First-principles data

PBEsol predicts that Br3CdCl3Cs2Pb (R3m, rhombohedral) ((1,1) superlattice) has an average volume per atom of 34.0 Å3/atom.
r²SCAN predicts that ordered Ba0.5Sr0.5TiO3 (P4/mmm, tetragonal) ((1,1) superlattice) (remark: doubtful) has a harmonic mean of the directional hole effective masses of 1.192 m_e.
LDA gives AgGaO2 (P3m1, trigonal) an average volume per atom of 12.7 Å3/atom. As measured, AgGaO2 (Pna21) has a volume of 13.59 Å³/atom (293 K, diffraction).
r²SCAN predicts that Hf4CN3 (C2/m) has an enthalpy of formation of -1.84 eV atom⁻¹.